First-principles data

crystal, symmetry, system, theory, result, experiment
K3NaCrCl6, R-3m, at 4 GPa, DFT-LDA, magnetic moment 0.36 Bohr magnetons per atom, -
EuRe2SiC, Cmcm, -, PBE+U, E_f -0.21 eV per atom, -
Fe4CoNi3, I4/mmm, -, DFT (PBE), "near-Fermi-level density of states (DOS, window half-width ≈ 0.2 eV) 0.772 states/eV per atom; spin polarisation of the electronic states near the Fermi level -47.43 %; highest spin magnetic moment among all atomic sites 2.707 μ_B", -
AuCu2Ti, F-43m, -, rVV10, V/N 15.0 Å^3/atom, -
ZrNBr, -, "sheet, +2% biaxial strain in its plane", r²SCAN+rVV10, calculated direct band gap 2.049 eV, -
thortveitite-type indium germanate, -, -, MACE-MPA-0+D3(BJ) (machine-learned potential), V/N 13.2 Å^3/atom, "volume = 12.73 Å³/atom (300 K, diffraction)"
SnAsSe3, -, "2D sheet, +1.2% uniaxial strain in its plane, at right angles to a shortest lattice vector", DFT (PBEsol), ionization energy 5.15 eV, -
α-silicon nitride, P31c, -2.4% uniaxial strain along [0001], DFT (PBE), a 7.851 Å; unit-cell parameter c 5.524 Å; crystal density 3.160 g/cm3; mean nearest-neighbor separation 1.730 Å; min. Si–1NN distance 1.721 Å; longest Si bond length in the first coordination shell 1.751 Å, "unstrained Si3N4 (α, P31c): a = 7.748, c = 5.618 Å (298 K), density = 3.2 g/cm³ (ceramic, hot pressed)"
Ga5P2As2Sb, Cm, +2% biaxial strain in the (001) plane, DFT (PBEsol), V/N 23.2 Å^3/atom, -
β-sodium disulfide, -, +0.5% biaxial strain in the (0001) plane, GW (G0W0@PBE), calculated direct band gap 2.983 eV, -
BiSb, R3m, -, DFT-LDA, incompressibility 42 GPa, -
SnZnS2, P-6m2, -, r²SCAN+rVV10+SOC, m_e* 0.77 m0, -
BaTiO2S, P4/mmm, -, DFT (PBEsol), hole effective mass (harmonic mean over directions) 0.591 m0, -
Ag3In3N2Bi2, P4mm, -, PET-OMat-S (machine-learned potential), E_f 0.45 eV per atom, -
Ac3Ge, P63/mmc, -, r2SCAN meta-GGA, V/N 35.1 Å^3/atom, -
Li2Sn2O5, Ccc2, -, rigid-ion Morse (force field), lowest optical phonon frequency at Γ (imaginary shown as negative) 57.21 cm^-1, -